First-principles data

Q: What does PBEsol give for GeNi4Si [P-6m2]?
A: The electronic DOS in a window of about ±0.2 eV centered on the Fermi energy is 0.575 states/eV per atom.

Experiment gives O2Sn (P42/mnm) a volume of 11.97 Å³/atom (diffraction).
Task: estimate the PET-OMat-S (machine-learned potential) result for tetragonal rutile O2Sn.
Answer: atomic volume 12.6 Å3/atom